First-principles data

HSE06@PBE gives antifluorite Na2S (110) (space group Fm-3m, #225) (7.0 Å thick film) a calculated band gap of 2.91 eV.
rSCAN predicts that RuNi2AgAl4 (space group R-3m, #166) has a density of states within about 0.4 eV of the Fermi level of 0.290 states/eV per atom.
PW91 gives TiSi (010) (space group Cmmm, #65) (4.1 Å thick film) (remark: doubtful: it includes the strain energy of another functional's geometry) a surface energy of 0.97 J/m².
rSCAN predicts that LiBO2 (110) (space group I-42d, #122) (7.4 Å thick film) (remark: doubtful: it includes the strain energy of another functional's geometry) has a surface energy of 0.92 J/m².
r²SCAN predicts that rock-salt ZrN (space group Fm-3m, #225) has a Poisson's ratio (Hill average) of 0.249, a longitudinal speed of sound in a polycrystal of 8.120 km/s, a transverse speed of sound in a polycrystal of 4.695 km/s and an elastic Debye temperature of 676.5 K. Experimentally, it has a Poisson's ratio of 0.22 (sound velocity) and a Debye temperature of 515 K (B1, calorimetric, computed per mole of metal atoms only, low-temperature specific heat).
r²SCANh predicts that zinc-blende SiGe (110) (film thickness: 17.8 Å, termination: H) has an ionization energy of 4.84 eV.
SevenNet-l3i5 (machine-learned potential) predicts that As_Ga^{×} (site 3 of 3) in Ga3AlAs2Sb2 (space group Pmm2, #25) (pure-element reservoirs, 32-atom supercell) has a formation energy of 1.13 eV.
HSE06@PBE predicts that a nanosheet of HfZr2Se6 (space group R-3, #148) (3-layer slab) has a calculated smallest direct gap of 2.088 eV.
GGA-PBEsol gives V_N^{×} (next to 1 Al, 1 Ga and 2 Sc) in ScGaAl2N4 (space group Pm, #6) (32-atom simulation cell) a mean outward shift of the defect site's first shell of neighbours of -0.101 Å and a largest shift of a host atom of 0.193 Å.
r²SCAN+rVV10 gives Vac_V^{×} in TiVS4 (space group P-3m1, #164) (biaxial ε_∥ = -2.4% on (0001), 24 atoms/cell) a density of states within about 0.4 eV of the Fermi level of 0.382 states/eV per atom.
GGA-PBEsol gives Zr4Co7Ge6 (space group Im-3m, #229) a density of states within about 0.4 eV of the Fermi level of 0.549 states/eV per atom.
r²SCAN gives N substituting for O (site 6 of 8) in SiO2 (space group P1) (1 in 16) (remark: doubtful: it includes the strain energy of another functional's geometry) a substitution energy of 5.19 eV.
AM05 gives Te_Se (next to 4 Hg) in HgZn2S2Se (space group P3m1, #156) (1 of 6 replaced) (remark: doubtful: it includes the strain energy of another functional's geometry) a substitution energy of 0.47 eV.
rSCAN predicts that NbP (110) (space group I4_1md, #109) (4.7 Å thick film) has a calculated band gap of 0.00 eV. In experiments on bulk NbP (I41md), the band gap is 0 eV (a metal, no gap).
TPSS gives BaSr2Zr2SnO9 (space group Cmmm, #65) (remark: doubtful: it includes the strain energy of another functional's geometry) a formation energy of -3.00 eV per atom.
MACE-MPA-0+D3(BJ) (machine-learned potential) predicts that Sb2Se2S (space group Pnma, #62) has a shear modulus (Hill average) of 12.54 GPa, a Young's modulus (Hill average) of 32.34 GPa, a highest zone-centre vibration of the computed cell of 248.2 cm⁻¹, an energy of mixing from Sb2Se3 and Sb2S3 in the Pnma structure of 9.793 meV/atom and a Poisson's ratio (Hill average) of 0.290.
GGA-PBE gives WS3 (space group Imma) a density of states within about 0.4 eV of the Fermi level of 0.513 states/eV per atom.
revPBE gives the (111) surface of PtIn2 (space group Fm-3m) (7.5 Å film) a work function of 3.94 eV.
r²SCAN predicts that a neutral Hf vacancy in HfTiIr2Si4 (space group Pm) (32-atom cell, from the pure elements) has a formation energy of 1.17 eV.
GGA-PBE predicts that GaIn2NAs2 (100) (space group I-4m2, #119) (8.0 Å thick film) has a calculated band gap of 0.00 eV.
HSE gives CaCd2P2 (11-20) (space group P-3m1, #164) (8.5 Å thick film) a calculated smallest direct gap of 1.382 eV. In the lab, bulk CaCd2P2 (P-3m1) shows a band gap of 1.58 eV (powder, photoluminescence).
GGA-PBE gives V_Nb^{×} (next to 4 As and 2 P) in TaNb3AsP3 (space group Pmm2, #25) (32-atom simulation cell) a density of states within about 0.4 eV of the Fermi level of 0.428 states/eV per atom.
SevenNet-l3i5+D3(BJ) (machine-learned potential) gives tetragonal CaTiO3 a volume of 11.2 Å³ per atom. In experiments on it, the volume is 11.76 Å³/atom (298 K, diffraction).
vdW-DF-cx predicts that Br_Cl in LiCl (space group P3m1, #156) (1 of 18 replaced) has a calculated widest gap near the Fermi level of 5.790 eV and a calculated gap between filled and empty levels of 5.790 eV. As measured, undoped LiCl (rock-salt, Fm-3m) has a band gap of 9.5 eV (approximate).